First-principles data

Compound & Space group & System & Functional & Result & expt. \\
\hline
Cs$_{2}$TiP$_{2}$ & Ibam, #72 & Nb substitutional on Ti, 1 in 6 & r2SCAN+rVV10 & theoretical gap between the highest occupied and lowest unoccupied levels 0.102 eV & - \\
MgO (magnesium monoxide) & Fm$\bar{3}$m, #225 & Nb substitutional on Mg, 12.5% Nb & r2SCAN+rVV10 & theoretical largest E$_{g}$ near the Fermi energy 3.848 eV; theoretical gap between the highest occupied and lowest unoccupied levels 0.554 eV & undoped MgO (rock salt, Fm-3m): band gap 7.83 eV \\
MgCdSi$_{2}$P$_{4}$ & I$\bar{4}$, #82 & Sb substitutional on Cd, 1 in 4 & SevenNet-l3i5 (machine-learned potential) & substitution energy E$_{sub}$ 1.29 eV & - \\
Sc$_{3}$ZrN$_{4}$ & Cmmm, #65 & O substitutional on N (next to 4 Sc and 2 Zr), 1 in 16 & HSE & density of states N(E) averaged over approximately E$_{F}$ ± 0.4 eV 0.150 states/eV per atom & - \\